Simulation summary

| Formula | Symmetry | System | Method | Cell volume per atom [Å^3/atom] | measured |
|---|---|---|---|---|---|
| CsRbK2Ca4Sb4 | I4mm | - | DFT (PBEsol) | 39.3 | - |
| C6H11NO5 | P1 | under 4 GPa | HSE06+D3 | 7.0 | C6H11NO5 (P1) at ambient pressure: volume 8.15 Å³/atom (150 K, diffraction) |
| MoPt2Se5Te | Cm | - | optPBE-vdW | 24.4 | - |
| FeW3 | Fm-3m | - | PET-OMat-S (machine-learned potential) | 14.8 | - |
| Sr6SbP5 | P31m | - | hybrid DFT (HSE06) | 30.0 | - |
| ZrSi3C2Ge2 | Cm | at 1.5 GPa | DFT-LDA | 14.4 | - |
| IrPt2AgAl4 | Pmmm | - | MACE-MPA-0 (machine-learned potential) | 14.7 | - |
| Li2CsICl2 | I-42m | - | PET-MAD-S 1.6 (machine-learned potential) | 29.3 | - |
| TiRuNi3Co3 | Amm2 | - | DFT (PBEsol) | 11.4 | - |
| In4Al2NAs5 | P3m1 | -3% biaxial strain parallel to (0001) | PET-OMat-S (machine-learned potential) | 24.0 | - |
| Na2AuBi3ZrS8 | C2/m | - | DFT (PBEsol) | 23.6 | - |
| LiZrCoSi | P-43m | - | MACE-MPA-0 (machine-learned potential) | 13.4 | - |
| Cd4SeTe3 | P3m1 | - | TM | 33.0 | - |
| LaPtAs | I4_1md | - | hybrid DFT (HSE06) | 22.6 | - |
| LiRuPb2O6 | R3 | - | DFT (r2SCAN) | 12.4 | - |
| Hg3ZnSe2Te2 | R3m | - | DFT (PBEsol) | 30.1 | - |
| Au3Ag2Zn | Cmmm | uniaxially strained by -1.5% along [100] | DFT (r2SCAN) | 16.9 | - |
| UWN4 | P4/mmm | +1.5% biaxial strain in the (001) plane | DFT (r2SCAN) | 11.2 | - |
| KLiZnTe2 | I-4m2 | - | DFT-LDA | 25.9 | - |
| layered hexagonal MgMoN2 | - | uniaxially strained by +0.5% along [11-20] | DFT (PBEsol) | 9.6 | unstrained MgMoN2 (P63/mmc): volume 9.68 Å³/atom (298 K, diffraction) |
| Pb2CdSnSe4 | R3m | - | hybrid DFT (HSE06) | 27.1 | - |
| Ru4IrCo | P3m1 | uniaxially strained by -1.6% along [11-20] | BEEF-vdW | 13.5 | - |
| Ti3Co3RhAl | C222_1 | - | PET-OMat-S (machine-learned potential) | 13.4 | - |
| CuGaSi2O6 | R3 | at 20 GPa | DFT (r2SCAN) | 8.3 | - |
| NiGe | C2/m | +0.5% biaxial strain parallel to (001) | hybrid DFT (HSE06) | 13.3 | unstrained NiGe (Pnma): volume 13.40 Å³/atom (diffraction) |
| TaWMoCo5 | Amm2 | - | PET-OMat-S (machine-learned potential) | 12.6 | - |
| Sr2HfPtO6 | Fm-3m | - | WC | 13.0 | - |
| La3ScBiSb3 | Amm2 | - | GAM | 34.7 | - |
| Au2CuPbTe4 | I-42m | - | PET-OMat-S (machine-learned potential) | 32.0 | - |
| CrV2WN4 | P-6m2 | - | SOGGA | 8.7 | - |
| SnTiO3 | I4/m | - | SevenNet-0 (machine-learned potential) | 15.0 | - |
| Y2GaAlN4 | C2/m | uniaxially strained by -0.5% along [010] | PET-OMAD-S (machine-learned potential) | 11.5 | - |